Calculated properties

Q: What does DFT-PBEsol give for tetragonal sodium rhenate(VII) (NaReO4) (space group I4_1/a, tetragonal)?
A: The calculated minimum vertical band gap is 3.499 eV.

Q: What does PW91 give for monoclinic ordered CuInS0.5Se1.5 (space group C2, monoclinic) ((100) biaxial strain, ε∥ = +4.5%, ε⊥ = 0)?
A: The calculated bandgap energy is 0.00 eV.
When CuInS0.5Se1.5 (alloy, I-42d) is measured, the band gap is 1.0 eV (film, spray pyrolysis).

Q: What does r2SCAN+rVV10 give for trigonal ordered AlP0.5As0.5 (space group P3m1, trigonal)?
A: The CBM effective mass is 0.32 m_0.

Task: estimate the DFT-PBEsol result for stishovite (silicon(IV) oxide) (space group P4_2/mnm, tetragonal).
Answer: calculated bandgap energy 5.53 eV
Experiment gives it an optical gap of 8.75 eV (single crystal, 290 K, optical absorption threshold).

Q: What does DFT-PBEsol give for vacancy-ordered double perovskite caesium hafnium chloride?
A: The calculated bandgap energy is 4.17 eV.
In experiments on Cs2HfCl6 (Fm-3m), the optical gap is 5.6 eV (powder, photoluminescence excitation maximum of the intrinsic 375 nm emission).

Task: estimate the DFT-r2SCAN result for an isolated sheet of O6 Re1 W1.
Answer: average DOS within approximately ±0.2 eV of the Fermi level 0.213 states/eV per atom

Q: What does DFT-PBE give for orthorhombic Ni3 Pd1 (space group Cmmm, orthorhombic) (uniaxially strained by -0.5% along [001])?
A: The average DOS within approximately ±0.2 eV of the Fermi level is 1.674 states/eV per atom, the spin polarization around the Fermi energy is -80.08 %, the maximum site-projected spin moment is 0.749 μB, the E(ε) − E(0) is 0.225 meV per atom and the σ_uniaxial (tensile > 0) is -1.055 GPa.

Q: What does WC give for CrVHfN3 (space group I4mm) (remark: doubtful)?
A: The net spin moment is 0.20 μB/atom.

Q: What does DFT-PBEsol give for rhombohedral In1 O3 Sc1 (space group R3c, rhombohedral)?
A: The calculated density is 5.657 g/cm^3, the mean nearest-neighbour distance is 2.074 Å, the lattice parameter along the a axis is 5.410 Å, the c lattice constant is 14.44 Å and the mean bond length between the Sc site and its 6 nearest neighbours is 2.128 Å.

Task: estimate the DFT (LDA) result for trigonal Al1 Ga2 P3 (space group P3m1, trigonal).
Answer: modulus of rigidity (Hill average) 50.97 GPa, VRH-averaged elastic modulus E 129.0 GPa, stiffness matrix element C11 169.3 GPa, stiffness matrix element C12 58.29 GPa and stiffness matrix element C13 47.92 GPa

Task: estimate the DFT-PBE result for cubic Cu1 Zr1 (space group Pm-3m, cubic) (+1.6% axial strain along [110] at fixed cross-section) (remark: doubtful).
Answer: net spin moment 0.19 μB/atom

Q: What does DFT-PBE give for hexagonal ordered Ge1.5Si1.5N4 (space group P-6, hexagonal) (-2% equibiaxial strain in (0001))?
A: The lattice parameter along the a axis is 7.733 Å, the c lattice constant is 3.044 Å, the calculated density is 4.363 g/cm^3, the mean nearest-neighbour distance is 1.759 Å, the min. N–1NN distance is 1.722 Å and the longest N–neighbour distance in the first coordination sphere is 1.849 Å.

Q: What does PET-MAD-S 1.6 (machine-learned potential) give for hexagonal Cu5 W1 (space group P6_322, hexagonal)?
A: The formation energy is 0.35 eV/atom.

Task: estimate the DFT-PBEsol result for tetragonal N1 Ni2 V2 (space group P4/mmm, tetragonal).
Answer: cell volume per atom 10.7 Å^3/atom

Task: estimate the SevenNet-0 (machine-learned potential) result for HfZr3N4 (space group C2/m) (+0.8% uniaxial strain along [010]).
Answer: cell volume per atom 12.2 Å^3/atom

Task: estimate the DFT-PBE result for W2MoO9 (space group Cmmm) (-0.8% uniaxial strain along [001]).
Answer: E(ε) − E(0) 1.813 meV per atom and σ_uniaxial (tensile > 0) -4.435 GPa

Task: estimate the DFT-PBEsol result for CdPO3 (space group R3) (+2.4% uniaxial strain along [0001], other dimensions held) (remark: doubtful).
Answer: hole effective mass mh* harmonically averaged over directions 5.519 m_0

Task: estimate the DFT-PBE result for rhombohedral Mo1 O12 Te3 (space group R-3, rhombohedral) (-0.5% equibiaxial strain in (0001)).
Answer: calculated minimum vertical band gap 1.812 eV

Q: What does DFT-PBEsol give for monoclinic Ir1 Ni2 Pt1 Si4 (space group Pm, monoclinic)?
A: The calculated density is 9.722 g/cm^3, the mean nearest-neighbour distance is 2.320 Å, the lattice parameter along the a axis is 5.337 Å, the b is 3.380 Å, the c lattice constant is 5.843 Å and the β (conventional cell) is 90.22 degrees.

Task: estimate the MACE-MPA-0 (machine-learned potential) result for GaAlB2N4 (space group Cm).
Answer: Debye characteristic temperature from elastic data 895.6 K

Q: What does rSCAN give for orthorhombic Ge1 Se4 Te1 (space group Cmmm, orthorhombic) (6 GPa) (remark: doubtful: the cells may differ in a second way, such as a distortion that only some of them made, so their differences needn't come from the stated change)?
A: The average DOS within approximately ±0.2 eV of the Fermi level is 0.363 states/eV per atom.

Q: What does PET-OMat-S (machine-learned potential) give for zinc-blende indium monoarsenide (space group F-43m, cubic) ((001) biaxial strain, ε∥ = +2%, ε⊥ = 0)?
A: The E(ε) − E(0) is 7.748 meV per atom and the direction-averaged in-plane stress σip (positive for tension) is 1.969 GPa.

Task: estimate the SevenNet-0 (machine-learned potential) result for cubic silver fluosilicate (Ag2SiF6) (space group Fm-3m, cubic).
Answer: min. optical phonon freq. at Γ (imag. as negative) -98.71 1/cm

Task: estimate the DFT-PBE result for hawleyite (cadmium monosulfide) (remark: doubtful).
Answer: mean clamped-ion dielectric constant 6.255 and zero-frequency electronic refractive index (directional average) 2.501
Experiment gives CdS (F-43m) an electronic permittivity of 5.27 (zincblende) and a refractive index of 2.5 (hawleyite, at 589 nm).

Task: estimate the PET-OMat-S (machine-learned potential) result for TiMn2 Laves phase.
Answer: cell volume per atom 12.6 Å^3/atom
Experiment gives it a volume of 13.27 Å³/atom (diffraction).

Task: estimate the SCAN result for Ga3PSb2 (space group P3m1) (remark: doubtful: it includes the strain energy of another functional's geometry).
Answer: formation energy -0.17 eV/atom

Q: What does DFT-PBE give for rhombohedral ordered LiTa0.5Nb0.5O3 (space group R3, rhombohedral) (+1% equibiaxial strain in (0001)) (remark: doubtful)?
A: The CBM effective mass is 1.40 m_0.

Q: What does MACE-MPA-0+D3(BJ) (machine-learned potential) give for hexagonal InGaO3?
A: The min. optical phonon freq. at Γ (imag. as negative) is 82.00 1/cm.

Task: estimate the DFT-r2SCAN result for AgCu2Sb (space group F-43m).
Answer: formation energy 0.27 eV/atom

Q: What does DFT-PBEsol give for delafossite CuRhO2 (space group R-3m, rhombohedral) (+1.6% axial strain along [1-100] at fixed cross-section) (remark: doubtful)?
A: The CBM effective mass is 0.53 m_0.

Task: estimate the DFT-PBEsol result for cubic Au1 Bi3 (space group Pm-3m, cubic) (remark: doubtful).
Answer: average DOS within approximately ±0.2 eV of the Fermi level 0.538 states/eV per atom, average electron speed at the Fermi level 5.773 10⁵ m/s and ΔE relative to Fm-3m -7.21 meV per atom

Task: estimate the HSE06@PBE result for trigonal Cd2 S2 Se1 Zn1 (space group P3m1, trigonal) ((0001) biaxial strain, ε∥ = +2.25%, ε⊥ = 0).
Answer: calculated minimum vertical band gap 1.567 eV